1. rhombohedral BiB3O3S3 (R3): HSE06+D3 computed electronic band gap 2.39 eV
2. Ca3PbHfO6 (R-3c): r²SCAN cell volume per atom 14.3 Å^3/atom
3. orthorhombic Mg-Pd-Pt-Cu compound Mg3Pd4Pt2Cu3 (Pmmm), spin-restricted: r²SCAN G 51 GPa, Young's modulus (Y) 137 GPa
4. orthorhombic Pm-Pd-Cu compound PmPd2Cu3 (Imm2): r²SCAN ΔEf -0.41 eV/atom
5. tetragonal Li2Mn2OS2 (I4/mmm): HSE computed electronic band gap 2.70 eV
6. orthorhombic cerium nickel silicide CeNi5Si3 (Cmcm): GGA-PBE computed electronic band gap 0.00 eV
7. tetragonal potassium silver fluoride KAgF2 (P4/mmm): r2SCAN+rVV10 cell volume per atom 17.5 Å^3/atom
8. triclinic NaRuBrF5 (P-1): r2SCAN+rVV10 maximum magnetic moment on an individual atom 1.51 μB, Js 0.00 T, min(E_non-FM) − EFM -30.8 meV per magnetic atom
9. triclinic lead nickel oxide Pb2NiO4 (P-1): r2SCAN+U cell volume per atom 15.2 Å^3/atom
10. tetragonal Ba-Ag-Cd compound BaAg2Cd2 (I4/mmm): GGA-PBE ρ_calc 6.91 g/cm3, decomposition energy ΔEd (compound minus competing phases) -3 meV atom⁻¹, E_coh per atom 1.93 eV/atom, electronic density of states at the Fermi level N(EF) 0.45 per eV per atom
11. ZrTiAsO (P4/nmm): r²SCAN ρ_calc 6.42 g/cm3, decomposition energy ΔEd (compound minus competing phases) 161 meV atom⁻¹, E_coh per atom 5.94 eV/atom, electronic density of states at the Fermi level N(EF) 0.29 per eV per atom
12. rhombohedral terbium orthoferrite (TbFeO3) (R3c): r²SCAN ΔEf -2.78 eV/atom [experimental value: TbFeO3 (Pnma): formation enthalpy = -1384 kJ/mol (compiled experimental thermochemistry)]
13. tetragonal scandium titanium aluminum silicide ScTiAl4Si2 (P-4m2), spin-restricted: GGA-PBE ρ_calc 3.39 g/cm3, E_coh per atom 4.43 eV/atom, electronic density of states at the Fermi level N(EF) 0.25 per eV per atom
14. orthorhombic cesium lead oxide Cs2PbO3 (Cmcm): HSEsol computed electronic band gap 3.02 eV
15. monoclinic sodium copper iron sulfide NaCuFe2S4 (Cm): r²SCAN computed electronic band gap 0.83 eV
16. K3AuZn2As3 (P-62m): GGA-PBE ρ_calc 4.41 g/cm3, decomposition energy ΔEd (compound minus competing phases) 45 meV atom⁻¹, E_coh per atom 2.29 eV/atom, electronic density of states at the Fermi level N(EF) 0.28 per eV per atom
17. tetragonal barium nickel palladium arsenide BaNiPdAs2 (I4/mmm): r²SCAN magnetic moment per atom 0.00 Bohr magnetons per atom
18. Be2AlB6 (Immm): r2SCAN+rVV10 ρ_calc 2.54 g/cm3, E_coh per atom 5.16 eV/atom, electronic density of states at the Fermi level N(EF) 0.019 per eV per atom
19. monoclinic potassium sodium bismuth oxide K2NaBiO4 (P2/c): r²SCAN decomposition energy per O2 released 1.71 eV per molecule, first-step weight loss due to O2 release 2.9 %
20. orthorhombic LuZr2O5F (Imm2): r2SCANh ΔEf -3.85 eV/atom
21. La2Ni12Zn2Al3 (R32): r²SCAN magnetic moment per atom 0.00 Bohr magnetons per atom
22. monoclinic potassium manganese sulfide KMnS2 (C2/c): r²SCAN maximum magnetic moment on an individual atom 3.31 μB, Js 0.00 T, min(E_non-FM) − EFM -167 meV per magnetic atom
23. K2UTcO6 (P-1): r²SCAN ρ_calc 5.31 g/cm3, decomposition energy ΔEd (compound minus competing phases) 110 meV atom⁻¹, E_coh per atom 5.46 eV/atom
24. triclinic BGGSe (BaGa2GeSe6) (P1): HSE computed electronic band gap 2.79 eV [experimental value: BaGa2GeSe6 (R3): band gap = 2.81 eV]